Calculated properties

compound  symmetry  system  method  remark  result  experiment
Sc17Mo3TcO35F  P1  -  r²SCAN  -  volume 11.3 Å³ per atom  -
CsAgZrTe2S  P2_1/m  (011) surface  r²SCAN+rVV10  -  surface energy 0.48 J/m²  -
GaTe  R3m  -  r²SCAN  -  electronic permittivity by r2SCAN 8.56  GaTe (C2/m): electronic permittivity = 6.2
SrCaCuScO3S  P4/nmm  (001) surface  r²SCAN  -  surface energy 0.88 J/m²  -
Rb2MgHfO2F4  P4/mmm  -  DD-RSH-CAM with spin-orbit coupling  -  calculated band gap 7.53 eV  -
YZn12  I4/mmm  (112) surface  r²SCAN  -  surface energy 1.16 J/m²  -
MoTeO6  Pc  -  r²SCAN+U  -  calculated least direct gap 2.13 eV  -
KSc(CO3)2  R-3c  -  r²SCAN  -  calculated band gap 4.37 eV  -
Ba2O(O2)  I41/amd  -  HSEsol  -  magnetic moment 0.00 μB per atom  -
Mg4Ir7Ge6  Im-3m  -  r²SCAN  -  formation energy -0.49 eV per atom  -
Pd2AgAu3  Amm2  -  r²SCAN  -  shear modulus 38 GPa; Young's modulus 106 GPa  -
Li2IrGe  F-43m  -  PBEsol, with faces that a learned potential relaxed and DFT didn't  -  formation energy of a 5 nm particle, from slabs that a learned potential relaxed and DFT didn't -0.317 eV per atom  -
Sr3Lu2Si3O12  Ia-3d  (211) surface  r²SCAN+rVV10  may be polar  surface energy 2.01 J/m²  -
GdGa2  P6/mmm  (10-11) surface  r²SCAN  -  surface energy 1.11 J/m²  -
Ba7Sc6Al2O19  P6_3/mmc  -  r²SCAN  -  volume 15.1 Å³ per atom  volume = 15.13 Å³/atom (diffraction)
CoAl3O6  P2  (001) surface, no spin  r²SCAN  -  surface energy 2.78 J/m²  -